Computed values

Formula; Space group; Case; experimental value; Functional; Theoretical smallest direct gap [eV]
ScAl2Ga2N5; R3m; -; -; HSE06; 3.743
Li2Ba2ZrS5; C2/m; +0.5% biaxial strain in the (001) plane; -; GW (G₀W₀@r²SCAN); 2.656
Be2Cd3SeS4; Cm, #8; -; -; r2SCAN; 2.221
Bi2STeF2; P3m1, #156; -; -; optPBE-vdW; 1.266
Li7TaO6; R3, #146; uniaxial [0001] strain of +2.4%; -; r²SCAN50+SOC; 9.683
MgSnSeO6; P312, #149; -; -; r²SCAN+D3(BJ); 2.642
AuBiO2; C2/m; -; -; revPBE0; 3.519
Al4GeO8; C2/m, #12; uniaxial [100] strain of -1%; -; LDA; 3.960
LaYMo2N6; Amm2, #38; -; -; HSE06; 2.010
Zr3S2Se4; R3, #146; uniaxial [0001] strain of +2%; -; rVV10; 1.090
aluminum orthophosphate (AlPO4); P2/c, #13; -; -; DD-RSH-CAM+SOC; 9.470
Cs3Bi2Br9; P-3m1; +3% biaxial strain in the (0001) plane; Cs3Bi2Br9 (P-3m1): optical gap 2.84 eV (at the exciton peak, at room temperature, by spectroscopic ellipsometry, on a single crystal); GLLB-SC; 4.284
bismuth indate (BiInO3); Pna21, #33; (010)-plane biaxial strain: +1.5%; -; PBEsol; 2.966
Ga2AlB2N5; Imm2, #44; pressure: 4 GPa; -; HISS; 4.978
Zn4InGaO7; P63/mmc, #194; uniaxial [1-100] strain of +3%; -; vdW-DF-cx+U; 1.453
K2Na2PbO4; C2/m; -; -; TASK; 2.557